Simulation summary

SiAs (No. 160) by r2SCAN+D4 -> shear modulus μ 26 GPa, E-modulus 64 GPa
Na₃Sc₂Se₃ (No. 166) by r²SCAN -> shear modulus μ 12 GPa, E-modulus 30 GPa
NaAg₃Si₂O₆ (No. 29) by r2SCAN+rVV10 -> shear modulus μ 22 GPa, E-modulus 62 GPa
HfCr₆Ge₅As (No. 6) by r²SCAN -> shear modulus μ 79 GPa, E-modulus 182 GPa
Rb₆BaSnNb₆O₂₁ (No. 146) by r²SCAN -> shear modulus μ 48 GPa, E-modulus 126 GPa
Li2NiIn2O5 (C2/c) by r²SCAN -> shear modulus μ 76 GPa, E-modulus 191 GPa
B2 RuAl by r²SCAN -> shear modulus μ 117 GPa, E-modulus 299 GPa [experiment: shear modulus 106 GPa (polycrystal, experimental column of Table 8), Young's modulus 267 GPa]
CsRu(CN)₃ (No. 160) by r2SCAN+rVV10 -> shear modulus μ 29 GPa, E-modulus 78 GPa